Ni2TaB4 (space group Immm), under an applied pressure of 3 GPa / DFT-PBEsol / mean atomic volume: 8.4 Å³ per atom
Ca2SrBaAs2O (space group I4mm) / DFT-HSE06 / mean atomic volume: 25.9 Å³ per atom
Mo3TaSe8 (space group P-6m2), -1.6% equibiaxial strain in (0001) / GFN1-xTB (tight binding) (remark: doubtful: it relaxed to a cell whose proportions differ from the given one's by over 8%) / mean atomic volume: 19.3 Å³ per atom
C26H18N4Ni (space group Cmc21) / rVV10 / mean atomic volume: 9.2 Å³ per atom; vs observed: volume = 9.38 Å³/atom (150 K, diffraction)
FeVTa6 (space group Pmmm) / DFT-PBEsol / mean atomic volume: 16.1 Å³ per atom
Ba5B3O9F (space group Cm) / SevenNet-l3i5+D3(BJ) (machine-learned potential) / mean atomic volume: 17.6 Å³ per atom; vs observed: Ba5B3O9F (Pnma): volume = 16.12 Å³/atom (293 K, diffraction)
C8H10N2O6 (space group P1), -1.2% uniaxial strain along [100] / rVV10 / mean atomic volume: 9.0 Å³ per atom; vs observed: unstrained C8H10N2O6 (P1): volume = 9.63 Å³/atom (293 K, diffraction)
α-Ta2C (space group P-3m1) / DFT-PBEsol / mean atomic volume: 13.6 Å³ per atom; vs observed: volume = 13.77 Å³/atom (293 K, diffraction)
SiSn (space group P-3m1), -1% strain applied along the [11-20] axis / DFT-HSE06 / mean atomic volume: 26.8 Å³ per atom
Tl3SeO4F (space group I4/mcm) / DFT-r2SCAN / mean atomic volume: 18.7 Å³ per atom
Zn2SrK2Se3S (space group P1), P1-ordered, unlike-pair fraction 41% / DFT-r2SCAN / mean atomic volume: 27.8 Å³ per atom
Al2Cu2PtRu (space group Fmm2) / r2SCAN+rVV10 / mean atomic volume: 13.8 Å³ per atom
CdPb2Br6 (space group P-31m) / DFT (LDA) / mean atomic volume: 30.0 Å³ per atom
La3MgN (space group Pmmm), -2% equibiaxial strain in (010) / HSE12s / mean atomic volume: 27.8 Å³ per atom
Ta4Mo (space group I4/m) / DFT-PBEsol / mean atomic volume: 17.2 Å³ per atom
PbTa5 (space group Cmmm) / HSEsol / mean atomic volume: 18.4 Å³ per atom